Calculated properties

Compound; Space group; Theory; Volume [Å³ per atom]; experimental value
Ga3La4Ge; Pmm2, no. 25; r²SCAN; 28; -
AlMgSc3; Cmcm, no. 63; r2SCAN+rVV10; 22; -
Pb7HgCu8Ho8; Fmm2, no. 42; r²SCAN; 22; -
Sc2In4O9; P-3c1; HSE06; 12; -
Nb3N; Pnma; r²SCAN; 15; -
Ba3Mg8V(PO4)8; P-3; r2SCAN0; 14; -
InSn16B7F56; Cm, no. 8; r2SCAN+rVV10; 15; -
rock-salt PbSe; Fm-3m; r²SCAN; 29; volume = 28.67 Å³/atom (298 K, diffraction)
Y2SrSe4; Pnma, no. 62; r2SCAN+rVV10; 28; -
SnAg7; P-6m2, no. 187; r2SCAN+rVV10; 18; -
CaRhSb; Pnma; r2SCAN+rVV10; 21; -
gallium(III) antimonide; I4/mmm, no. 139; r2SCAN+rVV10; 23; -
Cd9Mg2Sr; I4_1/amd, no. 141; r²SCAN; 23; -
Bi3Te2Se; P-3m1, no. 164; r2SCAN+rVV10; 33; -
Ni6ScGe4; P-6m2, no. 187; r²SCAN; 13; -
ZrSc2N3; C2/m, no. 12; r²SCAN; 12; -
Nb4Mg3O12F2; R-3m, no. 166; r²SCAN; 13; -
In2GeS; I-42d, no. 122; r²SCAN; 28; -
Bi3Se2Br; Cmmm; r2SCAN+rVV10; 29; -
Y2CuSb4; P-4m2; r2SCAN+rVV10; 25; -
Sc2CaS4; Pnma, no. 62; r²SCAN; 21; volume = 20.63 Å³/atom (diffraction)
Bi2InPu; P4/mmm, no. 123; r²SCAN; 28; -
AlIn7Cu8Se8S8; C2, no. 5; HSEsol; 22; -
ZnMg2O3; Immm, no. 71; HSE06; 9; -
Ga6AuSr; P4/mmm, no. 123; r²SCAN; 20; -
CuRh2O4; I41/amd; r²SCAN; 11; volume = 10.76 Å³/atom (295 K, diffraction)
MoBiO4; P2_1/c, no. 14; r²SCAN; 14; -
Ca6GeO8; Fm-3m, no. 225; r²SCAN; 14; -
Tc3NaSb2; C2/m, no. 12; r²SCAN; 21; -
zinc-blende AlAs; F-43m; HSE06; 23; volume = 22.67 Å³/atom (diffraction)
AlYTeO6; P312, no. 149; r²SCAN; 12; -
Ga2ScTh2; P4/mbm, no. 127; r²SCAN; 25; -